With PW91, we obtain for a sheet of Mo₃S₅Se (remark: doubtful) a valence band maximum below the vacuum level of 5.70 eV.

With SevenNet-l3i5+D3(BJ) (machine-learned potential), we obtain for YTaO4 in P-4m2 a lowest optical phonon frequency at Γ (imaginary shown as negative) of -150.0 cm⁻¹.

Calculations on BeZnO₂ in No. 156 (-1.5% (0001) biaxial strain) with PBEsol yield a mean electronic dielectric constant ε∞ of 3.957, a static refractive index n(0) averaged over directions of 1.989 and a birefringence n∥ − n⊥ relative to the optic axis of 0.070.

Calculations on WMoS₄ in No. 160 (uniaxially strained by +3% along [1-100], zero transverse strain) with PBE+D3(BJ) yield a ⟨dNN⟩ of 2.407 angstrom, a minimum first-shell distance around Mo of 2.403 angstrom and a longest Mo bond length in the first coordination shell of 2.425 angstrom.

Calculations on 2H-ScCuO2 in P63/mmc (at 3 GPa) with PBE yield a calculated smallest direct gap of 2.382 eV. In experiments on ScCuO2 (3-layer polytype, R-3m) at ambient pressure, the optical gap is 3.88 eV (powder, UV-vis absorption spectra).

With GW (G0W0 from PBE), we obtain for CdTe a calculated band gap of 1.20 eV. As measured, it has a band gap of 1.44 eV (β, 300 K).

With PBEsol, we obtain for Ta₂Mo₂CN₃ in No. 12 a volume of 10.2 A^3/atom.

Calculations on TaMoRe₂ in No. 10 with PET-MAD-S 1.6 (machine-learned potential) yield an arithmetic mean of the Voigt and Reuss shear moduli of 78.37 GPa, a VRH-averaged elastic modulus E of 208.8 GPa, a νH of 0.332, a vL (polycrystal) of 4.254 km/s, a polycrystalline transverse sound velocity of 2.133 km/s and a θD from elastic constants of 284.8 K.

With PBEsol, we obtain for Ti₂V₂Si₃Ge in No. 25 (uniaxial strain ε = -3% along [001]) a volume of 13.6 A^3/atom.

With r²SCAN, we obtain for Cd₃B₂Ge₃C₂ in No. 187 (1.5 GPa) an a-axis length of 3.588 angstrom, a lattice parameter c of 13.79 angstrom, a mass density of 6.487 g/cm^3, a ⟨dNN⟩ of 2.191 angstrom, a minimum first-shell distance around B of 2.168 angstrom and a longest B bond length in the first coordination shell of 2.168 angstrom.

With PET-OMat-S (machine-learned potential), we obtain for CrVP₂ in No. 164 (remark: without LO-TO splitting) a highest-frequency Γ mode without LO–TO splitting of 425 cm⁻¹.

Calculations on a sheet of Sb₂SeTe₂ with r²SCAN yield an electron effective mass of 0.11 m_0.